DFT results

[GGA-PBE] orthorhombic Co2NiPt2CuAl6 (space group #25): calculated band gap = 0.00 eV
[TPSS] Sn3Se2Te (space group Immm): calculated band gap = 0.00 eV
[DFT-LDA] monoclinic Bi2Sb2S3Te3 (space group #8), nanosheet, thickness 1 layer: calculated band gap = 0.88 eV
[PBE+D3(BJ)] trigonal zinc silicon phosphide(11-20) surface (space group #156), film 7.5 angstroms in thickness: calculated band gap = 0.49 eV [measured: bulk ZnSiP2 (chalcopyrite, I-42d): band gap = 2.07 eV]
[HSE06@PBE] 3R-indium monoselenide, nanosheet, thickness 1 layer: calculated band gap = 2.29 eV [measured: InSe (layered, R3m): band gap = 1.25 eV (few layers, 300 K, photocurrent spectroscopy)]
[PBE0@PBE] trigonal InGaAlP3 (indium gallium aluminum phosphide) (space group #156): calculated band gap = 2.46 eV
[DFT-LDA] RuWN2 (space group P3m1), (11-20) surface, 4.2 Å film: calculated band gap = 0.00 eV
[HSEsol] WMoTe2Se2, nanosheet: calculated band gap = 0.00 eV
[LDA (VWN)] trigonal Nb2CN(10-10) surface (space group #164), film 5.2 angstroms in thickness: calculated band gap = 0.00 eV
[HSE06@PBE] trigonal CdZnSSe(11-20) surface (space group #156), film 6.1 angstroms in thickness: calculated band gap = 2.87 eV [measured: Cd0.5Zn0.5S0.5Se0.5 (wurtzite, P63mc): band gap = 2.43 eV (film, 300 K, optical transmission)]
[PBE0] rhombohedral Sc2CSe(11-20) surface (space group #160), film 9.5 angstroms in thickness: calculated band gap = 2.18 eV
[vdW-DF-cx] 2H-tin disulfide, nanosheet, number of layers: 2: calculated band gap = 1.45 eV [measured: SnS2 (P-3m1): band gap = 2.27 eV (monolayer)]
[HSE06@PBE] rhombohedral InGaAl2O6 (indium gallium aluminum oxide) (space group #146): calculated band gap = 4.59 eV
[HSE] monoclinic TiVTe4 (titanium vanadium telluride) (space group #10), nanosheet, thickness 1 layer: calculated band gap = 0.00 eV
[rev-vdW-DF2] chalcopyrite zinc tin antimonide(110) surface, film 8.9 angstroms in thickness (remark: doubtful: the gap is so narrow that the bands may be crossed or inverted): calculated band gap = 0.12 eV [measured: bulk ZnSnSb2 (chalcopyrite, I-42d): band gap = 0.4 eV]
[AM05] cubic aluminum phosphide: calculated band gap = 1.52 eV [measured: band gap = 2.42 eV (298 K)]
[r²SCAN] orthorhombic HfPtSi (hafnium platinum silicide) (space group #62), (110) facet, film 5.0 angstroms in thickness: calculated band gap = 0.00 eV
[GGA-PBE] monoclinic Co-Ni-Al compound CoNiAl5(010) surface (space group #8), film 5.6 angstroms in thickness: calculated band gap = 0.00 eV
[revPBE] YNbO4 (space group P2/c), (010) surface, 10.8 Å film: calculated band gap = 3.22 eV [measured: bulk YNbO4 (C2/c): band gap = 4.1 eV (powder, absorption edge and luminescence excitation)]
[AM05] tetragonal LiBeAs (lithium beryllium arsenide) (space group #129), (100) facet, film 11.3 angstroms in thickness: calculated band gap = 1.22 eV
[HSE06@PBE] CaZrS3 (space group Pnma): calculated band gap = 1.48 eV
[vdW-DF-cx] monoclinic WMoTe4 (tungsten molybdenum telluride) (space group #8): calculated band gap = 0.82 eV
[GGA-PBE] NiFe (space group R-3m), (10-10) surface, 3.6 Å film: calculated band gap = 0.00 eV
[PBE+D3(BJ)] trigonal Zn2NCl (space group #156), nanosheet, thickness 1 layer: calculated band gap = 0.48 eV [measured: bulk Zn2NCl (Pna21): band gap = 3.21 eV]